Calculated properties

With DFT-PBEsol, we obtain for Ti2Cr (Cmcm) (at 8 GPa) (remark: without LO-TO splitting) a maximum zone-center phonon frequency (no LO-TO splitting) of 284 cm-1.

Calculations on Ru3Al5 (I4mm) with PET-OMAD-S (machine-learned potential) (remark: without LO-TO splitting) yield a maximum zone-center phonon frequency (no LO-TO splitting) of 406 cm-1.

With PET-MAD-S 1.6 (machine-learned potential), we obtain for CsRbAg2BrCl3 (Cm) (remark: without LO-TO splitting) a maximum zone-center phonon frequency (no LO-TO splitting) of 215 cm-1.

Calculations on Ba2Pd3Ga (Pmm2) (on the lattice of Ba2Au3Ga) with DFT (r2SCAN) (remark: without LO-TO splitting) yield a maximum zone-center phonon frequency (no LO-TO splitting) of 170 cm-1.

Calculations on Cr2FeAl (Pmmm) (+2.4% biaxial strain in the (001) plane) with DFT-PBEsol (remark: doubtful; without LO-TO splitting) yield a maximum zone-center phonon frequency (no LO-TO splitting) of 440 cm-1.

Calculations on SrIn2S2Se2 (Cccm) with DFT (r2SCAN) (remark: without LO-TO splitting) yield a maximum zone-center phonon frequency (no LO-TO splitting) of 344 cm-1.

With DFT-PBEsol, we obtain for NaHS (sodium sulfhydrate) (I4/m) (-2.4% biaxial strain in the (001) plane) (remark: without LO-TO splitting) a maximum zone-center phonon frequency (no LO-TO splitting) of 2236 cm-1.

Calculations on Pb3Zn2Se5 (R3m) (+2% biaxial strain in the (0001) plane) with r2SCAN+rVV10 (remark: without LO-TO splitting) yield a maximum zone-center phonon frequency (no LO-TO splitting) of 241 cm-1.

Calculations on black elemental phosphorus (Cmce) (-2.25% uniaxial strain along [100]) with rVV10 (remark: without LO-TO splitting) yield a maximum zone-center phonon frequency (no LO-TO splitting) of 465 cm-1. In the lab, unstrained P (orthorhombic A17 black phosphorus, Cmce) shows a highest zone-centre phonon of 467 cm⁻¹ (Raman).

With hybrid DFT (HSE06), we obtain for Co2ZnSn (Fm-3m) (remark: doubtful; without LO-TO splitting) a maximum zone-center phonon frequency (no LO-TO splitting) of 178 cm-1.

With hybrid DFT (HSE06), we obtain for LaCuSi (P63/mmc) (-4.5% uniaxial strain along [11-20]) (remark: without LO-TO splitting) a maximum zone-center phonon frequency (no LO-TO splitting) of 304 cm-1.

Calculations on TiSi4C5 (Imm2) with DFT (r2SCAN) (remark: without LO-TO splitting) yield a maximum zone-center phonon frequency (no LO-TO splitting) of 865 cm-1.

Calculations on CaNi3ZnAl (P2/m) (-1.5% uniaxial strain along [100], other dimensions held) with DFT (r2SCAN) (remark: without LO-TO splitting) yield a maximum zone-center phonon frequency (no LO-TO splitting) of 379 cm-1.

Calculations on NiPd3In2 (P-3m1) (on the lattice of NiCu3In2) with DFT (r2SCAN) (remark: without LO-TO splitting) yield a maximum zone-center phonon frequency (no LO-TO splitting) of 246 cm-1.

Calculations on BaNi2Ga2 (C2/m) with MACE-MPA-0 (machine-learned potential) (remark: without LO-TO splitting) yield a maximum zone-center phonon frequency (no LO-TO splitting) of 238 cm-1.

With PET-MAD-S 1.6+D3(BJ) (machine-learned potential), we obtain for stannite Cu2HgSiTe4 (I-42m) (+2% biaxial strain in the (110) plane) (remark: without LO-TO splitting) a maximum zone-center phonon frequency (no LO-TO splitting) of 339 cm-1.

With SevenNet-l3i5 (machine-learned potential), we obtain for YSc3In4 (I4/mmm) (remark: without LO-TO splitting) a maximum zone-center phonon frequency (no LO-TO splitting) of 185 cm-1.

With PET-OMat-S (machine-learned potential), we obtain for Cu2CdSiSe4 (Pmn21) (+2.25% shear strain between [100] and [001]) (remark: without LO-TO splitting) a maximum zone-center phonon frequency (no LO-TO splitting) of 391 cm-1.

Calculations on Hf2VMoGa2 (P-4m2) with DFT (r2SCAN) (remark: without LO-TO splitting) yield a maximum zone-center phonon frequency (no LO-TO splitting) of 274 cm-1.

Calculations on Li3SbSe2Te2 (Cmm2) with MACE-MPA-0 (machine-learned potential) (remark: without LO-TO splitting) yield a maximum zone-center phonon frequency (no LO-TO splitting) of 334 cm-1.

Calculations on Ti3Zn (I4/mmm) with PET-OMat-S (machine-learned potential) (remark: without LO-TO splitting) yield a maximum zone-center phonon frequency (no LO-TO splitting) of 273 cm-1.

With DFT (r2SCAN), we obtain for YScGe2 (Amm2) (remark: without LO-TO splitting) a maximum zone-center phonon frequency (no LO-TO splitting) of 232 cm-1.

Calculations on CuCdI3 (C2/m) with rVV10 (remark: without LO-TO splitting) yield a maximum zone-center phonon frequency (no LO-TO splitting) of 167 cm-1.

Calculations on half-Heusler ZrCoBi (+1% uniaxial strain along [110]) with DFT-PBEsol (remark: without LO-TO splitting) yield a maximum zone-center phonon frequency (no LO-TO splitting) of 223 cm-1.